compound, space group, case, theory, remark, volume [Å³/atom], measured
TaSi2CGe2, P3m1, -, DFT (PBEsol), doubtful: the cell's symmetry or starting geometry may have kept it from a lower structure, 15.4, -
BaSeS, #9, -, DFT-LDA, -, 29.1, -
rock salt EuO, -, +0.5% uniaxial strain along [111], LAK, -, 16.8, unstrained EuO (Fm-3m): volume 17.01 Å³/atom (diffraction)
ordered Hf0.5Zr0.5O2, #7, -, DFT (PBE), -, 11.9, -
ordered Ge0.5Si0.5O2, #113, +0.5% uniaxial strain along [001], LAK, -, 8.6, -
Cu2ZnGeTe4, #82, -, MACE-MPA-0 (machine-learned potential), -, 28.4, -
Zn6STe5, #115, -, PET-MAD-S 1.6 (machine-learned potential), -, 26.9, -
Mn3IrGe, P212121, -, DFT (PBE), -, 14.1, -
TaNi3GeSi3, Pm, -, r2SCAN meta-GGA, -, 13.3, -
SnPbZrTiO6, #25, -, MACE-MPA-0 (machine-learned potential), doubtful: it relaxed to a cell whose proportions differ from the given one's by over 8%, 15.1, -
Al2Se3, #9, -, PET-OMat-S+D3(BJ) (machine-learned potential), -, 24.4, volume 24.63 Å³/atom (diffraction)
NaLiI6O16, #81, at 10 GPa, PET-OMat-S (machine-learned potential), -, 12.7, -
Zr3ScN, #221, at 1.5 GPa, DFT (PBEsol), -, 18.1, -
rock salt PbSe, #225, -, DFT-LDA, -, 27.5, volume 28.71 Å³/atom (diffraction)
Zr5TiN6, Pmmm, -3% biaxial strain in the (001) plane, r2SCAN meta-GGA, -, 11.2, -
CsCl-type NiGa, -, -, DFT (PBE), -, 12.4, volume 12.02 Å³/atom (diffraction)